Calculated properties

At the DFT (PBE) level, Li₂BiSbO₆ (P4/m) shows a calculated E_gap of 0.00 eV.
According to DFT-LDA, TiVO₄ (P2₁/c) (-2.4% strain along the [100] axis, no transverse cell relaxation) has a calculated E_gap of 0.00 eV.
At the RPBE level, B1 YbTe shows a calculated E_gap of 0.00 eV. As measured, it has a band gap of 1.8 eV (rock salt).
At the DFT (PBEsol) level, In2Si2O7 (C2/m) (+1% biaxial strain in the (001) plane) shows a calculated E_gap of 2.76 eV.
At the DFT (PBE) level, CdZn₂In₂O₆ (R3m) shows a calculated E_gap of 0.43 eV.
At the r²SCANh level, rhombohedral BaTiO₃ shows a calculated E_gap of 3.76 eV. Measurements on BaTiO3 (perovskite, P4mm) find a band gap of 3.3 eV (approximate).
At the vdW-DF-cx level, ScZnAlO4 (R3m) (-1% biaxial strain in the (0001) plane) shows a calculated E_gap of 3.40 eV.
At the mBJ level, LaScO₃ (P2₁/m) (at the lattice parameters of LaYO₃) shows a calculated E_gap of 4.80 eV. In experiments on unstrained LaScO3 (Pnma), the band gap is 6.0 eV (onset of optical conductivity).